Simulation summary

compound & space group & system & method & remark & result & observed \\
\hline
ReMn$_6$N$_2$H$_7$ & No. 225 & - & r²SCAN+rVV10 & - & mass per unit volume 6.50 g cm⁻³; energy above the convex hull of competing phases 115 meV atom⁻¹; atomisation energy per atom 3.54 eV atom⁻¹; DOS(E$_F$) 0.28 per eV per atom & - \\
monoclinic As2Se3 & P21/c & - & r2SCAN & - & mass per unit volume 4.55 g cm⁻³; energy above the convex hull of competing phases -27 meV atom⁻¹; atomisation energy per atom 2.81 eV atom⁻¹ & density = 4.85 g/cm³ (monoclinic, single crystal, 293 K); As2Se3 (phase not stated): cohesive energy = 2.93 eV per atom (heats of formation) \\
dichromium pentafluoride (Cr$_2$F$_5$) & No. 2 & - & r²SCAN+U & - & average volume per atom 14 Å³/atom & Cr2F5 (C2/c): volume = 12.85 Å³/atom (diffraction) \\
aluminum molybdenum fluoride (Al$_2$MoF$_9$) & No. 164 & - & a test of r²SCAN+U's magnetic order (no splitting calculated) & - & average altermagnetic splitting ⟨ΔE⟩ from HSE06 0.000 eV & - \\
SrRuSi & P4/nmm & - & r2SCAN & - & average volume per atom 26 Å³/atom & - \\
V2SiO4 & Fd-3m & double counting: following, kelvin: 600 & PBEsol+DMFT at 600 K, paramagnetic & - & DMFT-calculated electronic gap of the paramagnet 2.2 eV; maximum single-axis long-lived local moment of the paramagnetic phase from DMFT 2.9 μB; largest DMFT instantaneous local moment m$_{inst}$ along the spin quantisation axis 2.96 μB & - \\
sodium aluminum telluride (NaAl$_3$Te$_5$) & No. 1 & - & HSEsol & - & calculated lowest direct bandgap 2.75 eV; mass per unit volume 4.25 g cm⁻³ & - \\
KNaLaTaO$_5$ & No. 129 & - & r²SCANh & - & calculated lowest direct bandgap 5.00 eV; calculated band gap with SOC 4.93 eV; mass per unit volume 5.53 g cm⁻³; energy above the convex hull of competing phases -22 meV atom⁻¹ & - \\
cesium gold selenide (CsAuSe$_3$) & No. 15 & gap: HSE06, wavelength: 589, thickness: 500 & an independent-particle absorption spectrum (r²SCAN+rVV10, shifted to HSE06's gap) & - & calculated absorption onset relative to the band gap 0.35 eV; polarization anisotropy of the absorption onset 0.13 eV; α at λ = 589 nm 1.11 per μm; maximum theoretical power conversion efficiency (PCE) of a solar absorber layer 500 nm thick 16.9 %; RI at 589 nm 3.17; refractive-index anisotropy at 589 nm 0.683 & - \\
ordered Mg$_{0.75}$Cd$_{0.25}$Te & No. 115 & - & r²SCAN+rVV10 & - & calculated band gap 2.5 eV & Mg0.75Cd0.25Te (alloy, F-43m): band gap = 2.8 eV (film) \\
lutetium zinc hafnium oxide (Lu$_2$ZnHfO$_6$) & No. 73 & - & r²SCANh & - & calculated lowest direct bandgap 4.67 eV; calculated band gap with SOC 4.58 eV; mass per unit volume 8.91 g cm⁻³; energy above the convex hull of competing phases 92 meV atom⁻¹ & - \\
Li$_2$Co$_2$(SO$_4$)$_3$ & No. 23 & - & r²SCAN+U & - & calculated lowest direct bandgap 4.17 eV & - \\
barium samarium niobate (Ba$_2$SmNbO$_6$) & No. 225 & - & r²SCANh & 4f levels left out & calculated band gap 4.3 eV & - \\
CrRhPt$_2$ intermetallic & No. 123 & - & PBE & - & mass per unit volume 15.60 g cm⁻³; energy above the convex hull of competing phases -15 meV atom⁻¹; atomisation energy per atom 5.45 eV atom⁻¹; DOS(E$_F$) 1.22 per eV per atom & - \\
barium iron oxide (Ba$_4$Fe$_4$O$_{11}$) & No. 8 & - & r2SCAN & - & mass per unit volume 5.93 g cm⁻³; atomisation energy per atom 5.35 eV atom⁻¹ & - \\
V$_2$SiS$_4$ & No. 53 & - & r2SCAN & - & mass per unit volume 3.78 g cm⁻³; energy above the convex hull of competing phases 160 meV atom⁻¹; atomisation energy per atom 4.63 eV atom⁻¹ & - \\